{"formula": "TaZn₄PN₆", "sg": "Cm", "case": "fixed Zn₄AsPN₆ cell", "xc": "MACE-MPA-0 (machine-learned potential)", "remark": "without LO-TO splitting", "highest Γ-point phonon frequency [cm-1]": 859}
{"formula": "AgCuGa2O4", "sg": "P-6m2", "case": "-2.4% biaxial strain in the (0001) plane", "xc": "WC", "calculated lowest direct bandgap [eV]": 1.165}
{"formula": "GaInYSc", "sg": "P4mm", "xc": "MACE-MPA-0 (machine-learned potential)", "lowest optical phonon frequency at Γ (imaginary shown as negative) [cm-1]": 90.45}
{"formula": "AuKSe", "sg": "Cmcm", "xc": "PBEsol", "bulk modulus [GPa]": 15}
{"formula": "W2Si", "sg": "I4/mcm", "xc": "HSE06", "atomic volume [Å³/atom]": 14.3}
{"formula": "V₃Ta₂HfC₃", "sg": "P3m1", "xc": "PET-OMat-S (machine-learned potential)", "bulk modulus [GPa]": 201}
{"formula": "Al₃Rh₂", "sg": "P3̄m1", "xc": "PBEsol", "atomic volume [Å³/atom]": 15.2}
{"formula": "Ta3NbW2Ru2", "sg": "Pmm2", "xc": "OFR2", "mean density of states in a window of roughly ±0.2 eV centred on E_F [states/eV per atom]": 0.417}
{"formula": "Ga₆NPSb₄", "sg": "Pmm2", "xc": "r2SCAN", "mean density of states in a window of roughly ±0.4 eV centred on E_F [states/eV per atom]": 0.086, "Γ-point frequency of the computational cell's topmost phonon branch [cm-1]": 574.2}
{"formula": "NiIrMo₂", "sg": "Pmmm", "xc": "MACE-MPA-0 (machine-learned potential)", "ΔH_f [eV/atom]": -0.15}
{"formula": "Mn₂CoFe₃", "sg": "P4/mmm", "case": "at 10 GPa", "xc": "LDA", "mean density of states in a window of roughly ±0.2 eV centred on E_F [states/eV per atom]": 1.502, "highest spin magnetic moment among all atomic sites [μ_B]": 0.000}
{"formula": "RuFe₅", "sg": "Cmmm", "xc": "v2-sregTM", "mean density of states in a window of roughly ±0.2 eV centred on E_F [states/eV per atom]": 0.903, "spin polarisation near the Fermi level [%]": 38.99, "highest spin magnetic moment among all atomic sites [μ_B]": 2.536}
{"formula": "Li₃Cs₃P₂", "sg": "R3̄m", "xc": "r2SCAN+D3(BJ)-ATM", "lowest optical phonon frequency at Γ (imaginary shown as negative) [cm-1]": 37.47, "one-third of the trace of the high-frequency dielectric tensor": 5.170, "polarization-averaged long-wavelength refractive index": 2.274}
{"formula": "NbGaO₄", "sg": "F4̄3m", "xc": "PBEsol", "atomic volume [Å³/atom]": 24.9, "experiment": "NbGaO4 (C2): volume = 12.59 Å³/atom (diffraction)"}
{"formula": "TiMg₆O₈", "sg": "Fm3̄m", "xc": "r2SCAN+D3(BJ)", "lowest optical phonon frequency at Γ (imaginary shown as negative) [cm-1]": 201.1, "one-third of the trace of the high-frequency dielectric tensor": 3.305, "polarization-averaged long-wavelength refractive index": 1.818, "refractive index difference n_e − n_o": 0.000}
{"formula": "Zr4TeS3", "sg": "Pmm2", "xc": "r2SCAN", "mean S–neighbor distance (6 nearest neighbors) [angstrom]": 2.681}
{"formula": "Ru2NiAl3", "sg": "P-3m1", "case": "+4.5% biaxial strain in the (0001) plane, other dimensions held", "xc": "HSE06", "remark": "without LO-TO splitting", "highest Γ-point phonon frequency [cm-1]": 342}
{"formula": "Na2KPO4", "sg": "I-42m", "xc": "PBEsol", "lowest optical phonon frequency at Γ (imaginary shown as negative) [cm-1]": 115.4, "one-third of the trace of the high-frequency dielectric tensor": 2.420, "polarization-averaged long-wavelength refractive index": 1.556, "refractive index difference n_e − n_o": 0.012}
{"formula": "HfSnSe4", "sg": "C2/m", "xc": "r2SCAN+D3(BJ)", "lattice constant a [angstrom]": 6.557, "lattice constant b [angstrom]": 3.787, "length of lattice vector c [angstrom]": 12.47, "crystallographic density D_x [g cm⁻³]": 6.576, "avg. NN distance r_NN [angstrom]": 2.688, "mean Sn–neighbor distance (6 nearest neighbors) [angstrom]": 2.700}
{"formula": "Ru₆Hf₂C", "sg": "Fm3̄m", "xc": "SCAN", "mean density of states in a window of roughly ±0.2 eV centred on E_F [states/eV per atom]": 0.848}
{"formula": "Al₅NP₃As", "sg": "Imm2", "xc": "LDA", "calculated lowest direct bandgap [eV]": 1.176}
{"formula": "TaNb2Hg6In3", "sg": "Cmmm", "xc": "r2SCAN", "atomic volume [Å³/atom]": 22.9}
{"formula": "CdZn₅S₂Se₄", "sg": "P1", "xc": "HISS+SOC", "atomic volume [Å³/atom]": 22.5}
{"formula": "ScPd2", "sg": "Fddd", "xc": "PET-OMat-S (machine-learned potential)", "remark": "without LO-TO splitting", "highest Γ-point phonon frequency [cm-1]": 226}